Simulation summary

## PdMnS4 (Imma, orthorhombic)
HSE06 results
calculated least direct gap: 0.75 eV

## C11H20AuClN4O (P-1)
HSE06 results
calculated least direct gap: 4.01 eV
calculated band gap with spin-orbit coupling: 3.87 eV
calculated least direct gap with spin-orbit coupling: 3.94 eV

## LiF3 (R-3m)
HSE06 results
calculated least direct gap: 4.06 eV
calculated band gap with spin-orbit coupling: 4.02 eV

## WSr3O6 (P2_1/c, monoclinic)
HSE06 results
calculated least direct gap: 4.75 eV
calculated band gap with spin-orbit coupling: 4.50 eV
calculated least direct gap with spin-orbit coupling: 4.70 eV

## MnZnSrSe3 (Cmcm, orthorhombic)
r²SCAN results
calculated least direct gap: 1.84 eV

## CrAgS2 (P6_3/mmc, hexagonal)
HSE06 results
calculated least direct gap: 2.52 eV

## NiBaNa2H8 (P-3m1, trigonal)
HSE06 results
calculated least direct gap: 2.73 eV
calculated band gap with spin-orbit coupling: 1.70 eV

## V2TiO6 (C2/m, monoclinic)
HSE06 results
calculated least direct gap: 2.26 eV

## Mn3Na6Br14 (P3, trigonal)
r²SCAN+U+rVV10 results
calculated least direct gap: 0.63 eV

## Co2MnP2O8 (P2_1/c, monoclinic)
HSE06 results
calculated least direct gap: 4.51 eV

## ScBi3O6 (P2_1/c, monoclinic)
r²SCAN results
calculated least direct gap: 2.80 eV
calculated band gap with spin-orbit coupling: 2.33 eV

## C6H20N2O9Pt (P-1, triclinic)
HSE06 results
calculated least direct gap: 4.67 eV
calculated band gap with spin-orbit coupling: 4.71 eV
calculated least direct gap with spin-orbit coupling: 4.71 eV

## CaFe4O6 (Cmcm)
HSE06 results
calculated least direct gap: 1.47 eV

## TiCdO3 (Pna2_1, orthorhombic)
HSE06 results
calculated least direct gap: 3.98 eV
calculated band gap with spin-orbit coupling: 3.98 eV
experiment: TiCdO3 (phase not stated): band gap 2.8 eV; TiCdO3 (Pnma): band gap 2.8 eV (powder, diffuse reflectance)

## AgLa2CsSe4 (Cmcm, orthorhombic)
HSE06 results
calculated least direct gap: 2.18 eV
calculated band gap with spin-orbit coupling: 2.08 eV

## CuFr2AsBr6 (Fm-3m, cubic)
HSE06 results
calculated least direct gap: 2.34 eV
calculated band gap with spin-orbit coupling: 1.01 eV
calculated least direct gap with spin-orbit coupling: 2.20 eV

## Li2PaCl6 (P42/mnm)
HSE06 results
calculated least direct gap: 3.45 eV

## In2S3 (Pbam, orthorhombic)
HSE06 results
calculated least direct gap: 2.11 eV
calculated band gap with spin-orbit coupling: 2.11 eV
experiment: In2S3 (I41/amd): band gap 2.12 eV (powder, optical characterisation); In2S3 (β, I41/amd): smallest direct gap 2.0 eV (300 K, optical)

## Ca3Ce2ThP6 (C2/m)
HSE06 results
calculated least direct gap: 1.34 eV
calculated band gap with spin-orbit coupling: 1.04 eV
calculated least direct gap with spin-orbit coupling: 1.29 eV

## InMgLaTe3 (Cmcm, orthorhombic)
HSE06 results
calculated least direct gap: 1.81 eV
calculated band gap with spin-orbit coupling: 1.63 eV
calculated least direct gap with spin-orbit coupling: 1.72 eV

## Pu2KCl7 (Cmmm, orthorhombic)
HSE06 results
calculated least direct gap: 3.53 eV

## Bi2(SeO3)2(SeO4) (C2/c)
HSE06 results
calculated least direct gap: 5.11 eV
calculated band gap with spin-orbit coupling: 4.51 eV
calculated least direct gap with spin-orbit coupling: 4.58 eV

## Rb2LiCmBr6 (Fm-3m, cubic)
HSE06 results
calculated least direct gap: 5.32 eV
calculated band gap with spin-orbit coupling: 5.03 eV

## NpK2Rb3O6 (C2/m, monoclinic)
HSE06 results
calculated least direct gap: 3.35 eV
calculated band gap with spin-orbit coupling: 2.93 eV
calculated least direct gap with spin-orbit coupling: 2.95 eV